{"compound": "PdSe2 (palladium diselenide)", "space_group": "Pa-3", "system": "-0.75% biaxial strain in the (110) plane", "method": "PET-OMAD-S (machine-learned potential)", "volume [Å³/atom]": 19.3, "lab value": "unstrained PdSe2 (Pbca): volume 21.20 Å³/atom (diffraction)"}
{"compound": "monoclinic zirconia", "space_group": "P21/c", "system": "+2% biaxial strain in the (001) plane", "method": "DFT-PBEsol", "volume [Å³/atom]": 11.9, "lab value": "unstrained ZrO2 (P21/c): volume 11.72 Å³/atom (diffraction)"}
{"compound": "Hf2 N4 Si1", "space_group": "Fd-3m", "method": "DFT-PBEsol", "volume [Å³/atom]": 11.4}
{"compound": "face-centered cubic platinum", "system": "at 12 GPa", "method": "PET-OMat-S (machine-learned potential)", "volume [Å³/atom]": 14.9, "lab value": "Pt (Fm-3m) at ambient pressure: volume 15.08 Å³/atom (diffraction)"}
{"compound": "face-centered cubic iridium", "system": "at 20 GPa", "method": "DFT-PBEsol", "volume [Å³/atom]": 13.4, "lab value": "Ir (Fm-3m) at ambient pressure: volume 14.15 Å³/atom (diffraction)"}
{"compound": "NaBaTiBiO6", "space_group": "F-43m", "method": "DFT (LDA)", "volume [Å³/atom]": 12.8}
{"compound": "rocksalt silicon carbide", "method": "DFT (LDA)", "volume [Å³/atom]": 8.1, "lab value": "SiC (R3m): volume 10.35 Å³/atom (diffraction)"}
{"compound": "Sr2MgSn2O7", "space_group": "P-421m", "method": "rigid-ion Morse (force field)", "volume [Å³/atom]": 17.6}